{"formula": "Ta2NiO6", "sg": "P321", "xc": "r2SCAN+U", "remark": "the magnetic order is undecided", "maximum atomic magnetic moment μ_max [μB]": 1.69, "μ0M [T]": 0.08, "FM stabilisation energy against the most favourable competing order [meV per magnetic atom]": -1, "observed": "Ta2NiO6 (P42/mnm): ordered moment 1.93 μB (for Ni, at 2 K, by neutron diffraction, on a powder)"}
{"formula": "MnCoP4", "sg": "P21212", "xc": "r2SCAN, with independent particles", "imaginary refractive index k of the film at 365 nm": 2.59, "film n at 365 nm": 4.47}
{"formula": "BiPbBa2O6", "sg": "R-3", "xc": "r2SCAN+rVV10", "555 nm reflectivity contrast between light polarizations [points]": 0}
{"formula": "RhCoP(100) slab", "sg": "F-43m", "case": "no spin", "xc": "DFT (r2SCAN)", "workfunction [eV]": 5.0}